DFT results

We ran B3LYP on NaMg₂Ta₃O₁₀ (P4/mmm) and found that its theoretical minimum direct band gap is 4.091 eV.
When RuCu2Al6 (I4/mmm) (at 3 GPa) is calculated with LDA, the V/N is 15.3 Å^3/atom.
Experimentally, unstrained CsF (Fm-3m) has a static permittivity of 7.27 (4.2 K). When rock-salt CsF (Fm-3m) (+3% biaxial strain in the (001) plane) is calculated with GGA-PBEsol, the ε(0) is 13.0.
When Ga₄Te₂SeS (P3m1) is calculated with PBEsol+D3 (remark: doubtful: the gap is so narrow that the bands may be inverted), the hole effective mass (harmonic mean over directions) is 0.211 m_e.